Computed values

r2SCAN+rVV10 run on CuNiO2 in C2/m, (100) surface plane, 7.2 Å thick film (remark: doubtful) finished: ionization potential = 5.06 eV
PBEsol+DMFT run on MgNi2Si2 in I4/mmm finished: largest persistent d-electron local moment in the paramagnet = 0.050 Bohr magnetons, instantaneous d-shell moment (maximum over sites) = 0.955 Bohr magnetons, quasiparticle mass renormalisation = 1.135
SCAN+rVV10 run on ordered Ti3Al0.5In0.5O in Amm2 finished: calculated band gap = 0.00 eV
SevenNet-l3i5 (machine-learned potential) run on Ca2Ge3O8 in C2/m, (110) surface plane, 10.3 Å thick film finished: γ_surf = 0.80 J m-2
PBEsol run on Ga4AlBN4Bi2 in Cm finished: D(E) averaged from about 0.4 eV below to about 0.4 eV above EF = 0.227 states/eV per atom, highest Γ-point phonon frequency of the simulation cell = 1534 cm-1
MGGAC run on Pb3SeTe2 in Immm, (001) surface, 20.1 Å film finished: calculated minimum direct energy gap = 0.759 eV
LDA run on rock-salt SnSe finished: calculated largest energy gap near the Fermi level = 0.278 eV, calculated E_gap (HOMO-LUMO) = 0.278 eV [experiment: SnSe (Pnma): band gap = 0.88 eV (polycrystal, 95% dense, UV-Vis-NIR reflectance)]
r²SCAN run on CrGe2 in Pnma, (001) surface, 12.3 Å film (remark: doubtful: this method may have relaxed the cell to another structure than the given one) finished: vacuum work function = 4.01 eV
HSE06 run on AuBiO2 in C2/m, neutral Bi vacancy, 32-atom cell, from the pure elements (remark: doubtful: it includes the strain energy of another functional's geometry) finished: E_form = 4.80 eV
TM run on ScRu4Sn6 in I-42m finished: D(E) averaged from about 0.4 eV below to about 0.4 eV above EF = 0.606 states/eV per atom
LDA run on AgAlO2 in I-42d, (110) surface, 8.7 Å film (remark: doubtful: it includes the strain energy of another functional's geometry) finished: γ_surf = 1.59 J m-2
r²SCAN run on CrAs2 in Pnn2, Ge substituting for As, 1 in 24 finished: total spin moment ms of the cell = 0.932 Bohr magnetons, highest spin magnetic moment among all atomic sites = 3.073 Bohr magnetons
SevenNet-0 (machine-learned potential) run on MgCu3S2Te2 in C2 (remark: doubtful: the cell and its end members may not have kept one structure) finished: ΔE_mix vs. I-42d Cu2STe and I-42d Mg2STe = 8.114 meV/atom
HLE17 run on AlOCl, neutral vacant O site (Vac_O) in a sheet, 24 atoms per supercell finished: EA = 5.31 eV
DD-r2SCANH run on ordered In0.25Al0.75As in P3m1 finished: calculated largest energy gap near the Fermi level = 1.996 eV, calculated E_gap (HOMO-LUMO) = 1.996 eV
r2SCAN+D3(BJ) run on 6H-SiC in P63mc, Mg substituting for Si (site 3 of 3), 1 in 24 finished: total spin moment ms of the cell = 2 Bohr magnetons, highest spin magnetic moment among all atomic sites = 0.361 Bohr magnetons
r²SCAN run on Zr12Si4O31F in Cm finished: calculated largest energy gap near the Fermi level = 4.248 eV, calculated E_gap (HOMO-LUMO) = 0.118 eV
r2SCAN+rVV10 run on BaMg2Au4Zn in R-3m (remark: doubtful: it includes the strain energy of another functional's geometry) finished: formation enthalpy = -0.54 eV atom⁻¹
r2SCAN+D3(BJ) run on ordered Zr0.5Ti0.5Se2 in P2/m finished: a-axis lattice constant = 6.089 Å, unit-cell parameter b = 3.668 Å, cell length c = 6.360 Å
SOGGA run on Zn5S2SeTe2 in Cm, neutral S vacancy (site 1 of 2), 30-atom cell finished: calculated largest energy gap near the Fermi level = 1.417 eV, calculated E_gap (HOMO-LUMO) = 1.417 eV
r2SCAN+rVV10 run on Rb2MgHF3 in Immm, (100) surface, 8.1 Å film finished: EA = 0.36 eV
LDA run on In2SnBr2I2 in P-1, neutral Br-on-I antisite (Br_I), 35-atom host supercell, chemical potentials taken from the elemental phases (remark: doubtful: it includes the strain energy of another functional's geometry) finished: E_form = -0.29 eV
EAM (force field) run on TaPt in Cmcm, (010) surface plane, 10.4 Å thick film finished: γ_surf = 2.46 J m-2
r²SCAN run on In2GaP3 in Pmn21, neutral Ga-on-P antisite (next to 4 In), 24-atom cell finished: average outward breathing displacement of the defect's nearest neighbours = 0.050 Å, largest displacement of a host atom = 0.113 Å
PBEsol run on ordered Mg3In0.5Al0.5 in P4/mmm finished: D(E) averaged from about 0.4 eV below to about 0.4 eV above EF = 0.425 states/eV per atom, VRH shear modulus G = 17.39 GPa, isotropic Young's modulus in the Voigt–Reuss–Hill (VRH) scheme = 46.12 GPa, C11 = 67.71 GPa, C12 = 35.04 GPa, C13 = 29.64 GPa
HSE06 run on TlCrVI6 in P312 (remark: doubtful: it includes the strain energy of another functional's geometry) finished: formation enthalpy = -0.89 eV atom⁻¹
PBEsol+D3(BJ) run on ordered Sn0.25Si0.75O2 in P-4m2 (remark: doubtful) finished: directionally averaged hole effective mass (harmonic mean) = 2.075 m₀
r2SCAN+D3(BJ)-ATM run on Ti2Mo2Ru in I4/mmm, (110) surface plane, 8.7 Å thick film finished: γ_surf = 2.95 J m-2
r²SCAN run on CaHCl2 in P-1, Te dopant on a Cl site (Te_Cl) (site 1 of 2), sublattice concentration 1/20 (remark: doubtful: two programs disagree under PBEsol) finished: highest spin magnetic moment among all atomic sites = 0.670 Bohr magnetons
HSE06 run on ordered LaAs0.5Sb0.5 in R-3m, P dopant on a Sb site (P_Sb), sublattice concentration 1/7 (remark: doubtful: it includes the strain energy of another functional's geometry) finished: substitution energy = -0.35 eV
SevenNet-l3i5 (machine-learned potential) run on Zr3Rh2PdAl2In in Amm2 (remark: doubtful: it relaxed to a cell whose proportions differ from the given one's by over 8%) finished: mean atomic volume = 18.7 Å3/atom
HSE06 run on Rh2CuAl in Fm-3m, (110) surface, 6.3 Å film (remark: doubtful: it includes the strain energy of another functional's geometry) finished: γ_surf = 2.05 J m-2